Calculated properties

According to PBE, monoclinic ordered TiGe$_{0.25}$Si$_{1.75}$ (#5) (ε = +2.4% along [001], all other strain components zero) has a density of states within about 0.4 eV of the Fermi level of 0.393 states/eV per atom, an energy relative to the unstrained cell of 9.304 meV/atom and a uniaxial stress, positive in tension of 8.283 GPa. According to PBEsol, trigonal Si$_{3}$CGe$_{2}$ (#156) has a volume of 17.4 Å³/atom. According to PBE, orthorhombic Fe$_{2}$CoPt (#71) has a formation energy of -0.04 eV/atom. At the revPBE level, PbCdS2 (R-3m) shows a computed band gap of 1.04 eV. At the r²SCAN level, monoclinic CaCrSnO$_{5}$ (#15) shows a net magnetic moment of 0.25 μB/atom. At the PBE level, L12 AuCu$_{3}$ (+3% strain applied along the [001] axis) shows a density of states within about 0.2 eV of the Fermi level of 0.298 states/eV per atom and a mean Fermi velocity of 8.244 10⁵ m/s. At the PBEsol level, tetragonal KNaMgF$_{4}$ (#107) (-3.6% biaxial (001) strain at constant perpendicular cell length) shows a mean electron effective mass of 0.57 m_e. According to PBEsol, WZ InAs (shear strain of +2.25% between the [1-100] and [11-20] directions) has an energy relative to the unstrained cell of 1.079 meV/atom and a shear stress of 0.565 GPa. According to PBEsol, orthorhombic Fe$_{3}$Co$_{3}$Pt$_{2}$ (#47) has a volume of 12.1 Å³/atom. According to SevenNet-0 (machine-learned potential), stannite-type Cu$_{2}$MnSnSe$_{4}$ (shear strain of +5.4% between the [001] and [100] directions) has an energy relative to the unstrained cell of 3.922 meV/atom and a shear stress of 0.955 GPa. According to MACE-MPA-0 (machine-learned potential), Ga4InAlP4As2 (Cm, No. 8) (-1% isotropic strain within the (100) plane) has an energy relative to the unstrained cell of 2.253 meV/atom and a mean in-plane stress, positive in tension of -1.639 GPa. At the PBEsol level, tetragonal SrAl$_{2}$PbO$_{6}$ (#123) (at p = 16 GPa) shows a lattice constant a of 3.680 Å, a lattice constant c of 7.284 Å, a density of 7.487 g/cm³, a mean distance to the nearest neighbour of 1.978 Å, a shortest distance from Pb to its first shell of neighbours of 2.533 Å and a longest distance from Pb to its first shell of neighbours of 2.602 Å. According to PBE, cubic GdPtHgCd (#216) (+2.4% strain applied along the [111] axis) has a volume of 21.9 Å³/atom. At the PBE level, tetragonal Ti$_{4}$NbN$_{5}$ (#87) (biaxial ε$_{∥}$ = +1.5%, (001) plane) shows a volume of 10.1 Å³/atom. Experimentally, C (diamond, Fd-3m) has a bulk modulus of 443 GPa. According to rev-vdW-DF2, rhombohedral graphite (C) (R-3m) has a bulk modulus of 159 GPa. At the GW (G₀W₀@PBE) level, trigonal ordered AlP$_{0.25}$As$_{0.75}$ (#156) shows a computed smallest direct gap of 2.483 eV. At the GFN1-xTB (tight binding) level, rhombohedral ordered AgCl$_{0.5}$Br$_{0.5}$ (#166) (biaxial ε$_{∥}$ = -3%, (0001) plane) shows a computed smallest direct gap of 1.821 eV. According to LDA, WReS2Se2 (P-6m2) has a density of states within about 0.2 eV of the Fermi level of 0.437 states/eV per atom. At the PBE+D3(BJ) level, CsCl-type CsBr (#221) (at p = 3 GPa) shows a mean electron effective mass of 0.50 m_e. At the PBE level, monoclinic Pt$_{3}$NiSi$_{4}$ (#6) (biaxial ε$_{∥}$ = -1.5%, (001) plane) shows a density of states within about 0.2 eV of the Fermi level of 0.310 states/eV per atom, an energy relative to the unstrained cell of 5.620 meV/atom and a mean in-plane stress, positive in tension of -4.060 GPa. According to PBE, MnFePt6 (P4/mmm) has a volume of 15.0 Å³/atom. According to PBEsol, Ta3Ti2V2C7 (R-3m) (-1.5% biaxial strain in the (11-20) plane) has a lattice constant c of 51.29 Å, a density of 9.946 g/cm³, a mean distance to the nearest neighbour of 2.112 Å, a shortest distance from C to its first shell of neighbours of 2.066 Å, a longest distance from C to its first shell of neighbours of 2.189 Å and a strain normal to the (11-20) plane of 0.908 %. According to r²SCAN, tetragonal PtPdSi (#119) has a volume of 15.3 Å³/atom. At the PBE level, 4H-SiC (initial space group P63mc, form 1) (remark: doubtful: it includes the strain energy of another functional's geometry) shows an energy relative to the P3m1 structure of -540.2 meV/atom.